{"formula": "ZrPdS4", "sg": "P2/m, No. 10", "xc": "rVV10", "average volume per atom [Å3/atom]": 20.9}
{"formula": "RbLuF4", "sg": "R-3m, No. 166", "xc": "DFT-PBEsol", "bulk modulus B_0 [GPa]": 60}
{"formula": "PtCu2Al6", "sg": "I4/mmm, No. 139", "case": "under 3 GPa", "xc": "PW91", "average volume per atom [Å3/atom]": 16.3}
{"formula": "L12 TaIr3", "experimental value": "volume 14.70 Å³/atom (diffraction)", "xc": "vdW-DF-C09", "average volume per atom [Å3/atom]": 14.7}
{"formula": "cinnabar (HgS)", "experimental value": "band gap 2.07 eV (red)", "xc": "DFT-HSE06", "theoretical energy gap [eV]": 2.18}
{"formula": "MgAu2SiS4", "case": "sheet", "xc": "DFT-PBE", "VBM depth below vacuum [eV]": 5.41}
{"formula": "ZrW5N6", "sg": "P-31m, No. 162", "case": "+1% axial strain along [1-100] at fixed cross-section", "xc": "DFT-PBE", "mean nearest-neighbor separation [Å]": 2.200, "minimum first-shell distance around W [Å]": 2.183, "longest W–X distance (X = first-shell neighbor) [Å]": 2.234}
{"formula": "WTaO4", "sg": "I-4m2", "case": "at 12 GPa", "xc": "DFT-r2SCAN", "theoretical energy gap [eV]": 0.00}
{"formula": "Cd4MnTe5", "sg": "Imm2, No. 44", "xc": "MACE-MPA-0 (machine-learned potential)", "average volume per atom [Å3/atom]": 36.0}
{"formula": "Ag2PdSnO4", "sg": "I-4m2, No. 119", "xc": "SevenNet-l3i5 (machine-learned potential)", "min. optical phonon freq. at Γ (imag. as negative) [1/cm]": -66.44}
{"formula": "MgCdHg3Se5", "sg": "Imm2, No. 44", "xc": "DFT (LDA)", "heat of formation [eV/atom]": -0.48}
{"formula": "Li2GaAlO4", "sg": "C2/m, No. 12", "xc": "DFT-r2SCAN", "m_h* (harmonic average over directions) [m_e]": 1.169}